Computed values

Compound, Space group, Method, Result, measured
GdMgPt, P-62m, r²SCAN, volume 22 Å³/atom, volume = 21.44 Å³/atom (diffraction)
triclinic NbFeI6, No. 1, r2SCAN+U+rVV10, volume 36 Å³/atom, -
orthorhombic AgP2O6, No. 26, r²SCAN, energy of formation -1.8 eV/atom, -
orthorhombic Cs3OCl, No. 63, HSE06 under pressure (with r2SCAN's cells and pressures), HSE06 gap's slope with the logarithm of the volume -2.28 eV; least direct HSE06 gap's slope with the logarithm of the volume -2.12 eV, -
CuVF7, Cmcm, r2SCAN+U, net moment 0.0 μB/atom, -
tetragonal ReMn2O6, No. 136, r2SCAN+rVV10, calculated band gap 0.0 eV, -
monoclinic MgGeO2, No. 15, r2SCAN+U, volume 13 Å³/atom, -
hafnon (HfSiO4), -, HSE06, calculated least direct gap 7.66 eV, -
hexagonal TlAgGd, No. 194, PBE, largest atomic moment 7.09 μB; magnetisation 1.14 T; size of the spin polarisation at Fermi level 8 %; lead of parallel spins over the best other order 4 meV per magnetic atom, -
Cs5BaAs2I, Cccm, PBE, density 3.66 g/cm³; cohesive energy 2.12 eV/atom; states at Fermi level 0.04 per eV per atom, -
tetragonal Zn2Mg2Ba, No. 139, r²SCAN, energy of formation -0.1 eV/atom, -
triclinic Nb2Na5Se8I5, No. 1, r2SCAN+rVV10, net moment 0.0 μB/atom, -
Gd2NiCu, Amm2, r²SCAN, volume 21 Å³/atom, -
tetragonal In2HgS4, No. 121, r²SCAN, density 5.11 g/cm³; energy above competing phases 42 meV/atom; cohesive energy 3.04 eV/atom, "In2HgS4 (spinel, Fd-3m): density = 5.79 g/cm³"
orthorhombic K2GeAs2, No. 72, PBE, volume 32 Å³/atom, volume = 30.58 Å³/atom (diffraction)
vacancy-ordered double perovskite TiCs2Br6, -, rev-vdW-DF2, energy to give off solid Br 1.37 eV per Br atom, -
ZrTiNi6, P63/mmc, r²SCAN, volume 12 Å³/atom, -
K4Ba7Te8, C2/m, r2SCAN+rVV10, density 3.76 g/cm³; cohesive energy 3.76 eV/atom; states at Fermi level 0.11 per eV per atom, -
tetragonal Cu2BaO2Br, No. 87, r2SCAN+rVV10, energy of formation -1.5 eV/atom, -
β-CuN3, -, r2SCAN+rVV10, net moment 0.0 μB/atom, -
orthorhombic BiMg2O6P, No. 63, r2SCAN+rVV10, energy of formation -2.5 eV/atom, -
KLiOs2O6, R3, r²SCAN, volume 13 Å³/atom, -
rhombohedral BiCs3Sb6, No. 161, HSE06, calculated band gap 1.7 eV, -
orthorhombic BaAg2GeSe4, No. 23, HSE06, calculated band gap 0.9 eV, band gap = 1.57 eV (orthorhombic)